formula  symmetry  system  method  result  expt.
Zn2CdSe2Te  Cmc21  -  DFT (LDA)  E_f -0.5 eV atom⁻¹  -
BeMg3Te4  Cm  -1% uniaxial strain along [010]  CAM-B3LYP  calculated electronic band gap 5.9 eV  -
V2CGe  R3m  -  DFT-PBEsol  frequency of the lowest Γ-point optical mode (negative values denote imaginary frequencies) 146.9 cm⁻¹; phonon-limited basal-plane resistivity at 300 K 17.74 uOhm cm; c-axis resistivity due to electron-phonon scattering at 300 K 33.13 uOhm cm; electron-phonon interaction constant lambda 0.401; electron mean free path λ (300 K) 6.063 nm  V2CGe (P63/mmc): resistivity = 36 μΩ cm (300 K), resistivity = 21 μΩ cm (295 K)
Al2PSb  Cm  -  HISS  calculated electronic band gap 1.7 eV  -
gamma′-TaCo3  -  -  DFT (LDA)  N(E) within ~0.4 eV of EF 1.071 states/eV per atom  -
ZnCP2  C2/m  -  r2SCAN+rVV10  calculated electronic band gap 0.0 eV  -
Ag2HgGeSe2Te2  Fmm2  uniaxial [100] strain of -1.5%  DFT-r2SCAN  energy difference ΔE with respect to the unstrained lattice 0.682 meV per atom; uniaxial stress (tension positive) -0.500 GPa  -
GeSb4STe6  P-3m1  -  HSE03  calculated electronic band gap 0.4 eV  -